First-principles data

At the HSE06 hybrid DFT level, a (1 0 0)-oriented surface of neptunium nickel germanide (NpNi2Ge2) in No. 139 (slab thickness = 4.0 Å) (remark: not the ground state) shows a calculated VBM–CBM gap of 0.00 eV. At the HSE06+D3(BJ) level, a sheet of RhSb3S8 in R-3m (2 layers) shows a calculated VBM–CBM gap of 0.00 eV. According to HSE06 hybrid DFT, intermetallic Ti2PtAgAl2 (11-20) in No. 187 (slab thickness = 4.4 Å) has a calculated VBM–CBM gap of 0.00 eV. According to HSE06 hybrid DFT, a film with its surfaces parallel to the (11-20) planes of calcium lanthanum silver germanide (Ca2LaAg2Ge2) (thickness ≈ 11 Å, indices referred to the ordered cell, Cu substituted for the outermost Ag) has a calculated VBM–CBM gap of 0.00 eV. According to HSE06 hybrid DFT, S2 Te1 Zn3 (11-20) in No. 156 (slab thickness = 4.0 Å) has a calculated VBM–CBM gap of 3.71 eV. According to HSE06 hybrid DFT, triuranium octoxide in No. 162 (remark: doubtful) has a calculated VBM–CBM gap of 0.00 eV. Experiment gives U3O8 (Amm2) a band gap of 1.89 eV (film, UV-vis spectroscopy). According to r2SCAN meta-GGA, intermetallic Ag3Cu4 in No. 8 has a calculated VBM–CBM gap of 0.00 eV. According to HISS, As1 F5 Fr2 O1 (1 0 0) in No. 107 (slab thickness = 6.4 Å) has a calculated VBM–CBM gap of 6.09 eV. At the DFT-LDA level, a (0 1 0)-oriented surface of gallium aluminum arsenide (GaAl2As3) in No. 36 (slab thickness = 10.4 Å) shows a calculated VBM–CBM gap of 1.26 eV. At the PBEsol+DMFT level, palladium platinum nickel boride (PdPtNi4B2) in No. 6 shows a calculated VBM–CBM gap of 0.00 eV. According to mBEEF, silver aluminum sulfide (0 1 0) in No. 33 (slab thickness = 15.7 Å) has a calculated VBM–CBM gap of 2.76 eV. In experiments on bulk AgAlS2 (I-42d), the band gap is 3.13 eV (single crystal, room-temperature gap). According to HSEsol, cadmium metastannate in No. 11 has a calculated VBM–CBM gap of 2.40 eV. Measurements on CdSnO3 (Pnma) find a band gap of 3.0 eV (powder). At the vdW-DF-C09 level, tantalum nickel telluride (TaNiTe2) in No. 53 shows a calculated VBM–CBM gap of 0.00 eV. At the HISS level, the (001) surface of RuIr in Pmma (14.1 Å film) shows a calculated VBM–CBM gap of 0.00 eV. According to r2SCAN meta-GGA, KHS in Pmc21 has a calculated VBM–CBM gap of 3.47 eV. According to HSE06 hybrid DFT, rubidium uranate (1 0 0) in No. 139 (slab thickness = 8.7 Å) has a calculated VBM–CBM gap of 3.29 eV. According to MS-B86bl, intermetallic Ta5Fe (1 0 1) in No. 123 (slab thickness = 12.1 Å) has a calculated VBM–CBM gap of 0.00 eV. At the DFT (PBEsol) level, intermetallic AgAl in No. 176 shows a calculated VBM–CBM gap of 0.00 eV. According to HSE06 hybrid DFT, strontium hexafluorotitanate in No. 166 has a calculated VBM–CBM gap of 6.69 eV. According to mTASK, a (1 1 0)-oriented surface of cesium zinc bromide (CsZnBr3) in No. 12 (slab thickness = 7.7 Å) (remark: doubtful: the result may have an error that comes from the set-up or the analysis) has a calculated VBM–CBM gap of 6.47 eV. At the WC level, the (100) surface of BaCaGe in Pnma (4.2 Å film) shows a calculated VBM–CBM gap of 0.55 eV. At the HSE06 hybrid DFT level, the (110) surface of Au3Cu2 in I4/mmm (4.0 Å film) shows a calculated VBM–CBM gap of 0.00 eV. According to HSE06 hybrid DFT, Ir4 P4 Sc1 Ta2 Y1 in No. 6 has a calculated VBM–CBM gap of 1.08 eV. According to HSE06 hybrid DFT, a (010) film of Sc3RhGaAl2Sn2 (about 12 Å thick ({10-10} on the underlying hexagonal axes)) has a calculated VBM–CBM gap of 0.00 eV.